Within DFT (r2SCAN), TlGeBrI2 (Cm) (remark: doubtful: it includes the strain energy of another functional's geometry) is found to have a formation energy from the elements of -0.67 eV/atom.
WS3 (Pm-3m) (+3% biaxial strain in the (001) plane) was studied in optB88-vdW (remark: doubtful), where its lowest zone-centre optic mode frequency (negative when imaginary) equals -112.7 cm⁻¹.
cubic CaTiO3 (Pm-3m) was studied in MACE-MPA-0+D3(BJ) (machine-learned potential), where its formation energy from the elements equals -3.32 eV/atom. As measured, CaTiO3 (Pnma) has a formation enthalpy of -1660.6 kJ/mol (298 K).
GeCSe4 (Cc) was studied in DFT (PBE), where its electron effective mass equals 1.28 m0.
ordered MoS0.75Te1.25 (Pm) was studied in PBE+D3(BJ), where its hole effective mass (harmonic mean over directions) equals 2.645 m0.
Within DFT (PBEsol), CaScGaC2 (P-4m2) is found to have a lowest zone-centre optic mode frequency (negative when imaginary) of -104.3 cm⁻¹.
Within DFT (LDA), NaInFe4O8 (F-43m) (remark: not the ground state; doubtful: the average over energy may be far from the value at the Fermi level itself, and can even change the other way) is found to have a density of states N(E) averaged over approximately E_F ± 0.4 eV of 1.030 states/eV per atom and a spin polarization near E_F of -11.28 %.
HfWTa2Si4 (Pm) was studied in DFT (PBE), where its D_calc equals 11.12 g/cm^3, its mean NN distance equals 2.548 angstrom, its lattice parameter a equals 4.960 angstrom, its lattice constant b equals 4.003 angstrom, its unit-cell parameter c equals 6.293 angstrom and its β angle of the conventional unit cell equals 90.12 °.
Within DFT (PBEsol), Ga5AlN6 (R3) (-0.5% uniaxial strain along [0001]) is found to have a computed minimum vertical band gap of 2.297 eV.
Within GW (G0W0@PBE), NaBrF (I4/mmm) (at 1.5 GPa) is found to have a computed minimum vertical band gap of 3.676 eV.
ordered Cd0.5Zn0.5S (P6_3mc) (+2% biaxial strain in the (10-10) plane, other dimensions held) was studied in GLLB-SC, where its hole effective mass (harmonic mean over directions) equals 0.522 m0.
IrCu2Al3 (Cmmm) (+1.2% biaxial strain in the (001) plane) was studied in PET-OMAD-S (machine-learned potential), where its volume per atom equals 13.2 Å3/atom.
Within DFT (PBEsol), BaSO4 (Cmcm) is found to have a volume per atom of 16.6 Å3/atom. As measured, BaSO4 (Pnma) has a volume of 14.44 Å³/atom (293 K, diffraction).
Within DFT (PBE), a two-dimensional (2D) nanosheet of ordered Hf0.5Ti0.5Se1.5Te0.5 (remark: doubtful) is found to have a density of states N(E) averaged over approximately E_F ± 0.2 eV of 0.259 states/eV per atom.
Within DFT (PBE), diamond cubic Sn (+1.6% uniaxial strain along [001]) is found to have a volume per atom of 37.1 Å3/atom. Experimentally, unstrained Sn (Fd-3m) has a volume of 34.19 Å³/atom (diffraction).
Within HSE06@PBE, ordered Cd0.5Zn0.5Se (P-4m2) is found to have a computed minimum vertical band gap of 1.649 eV. Experimentally, Cd0.5Zn0.5Se (alloy, F-43m) has a band gap of 2.1 eV (experimental value quoted from Adachi's 2009 compilation).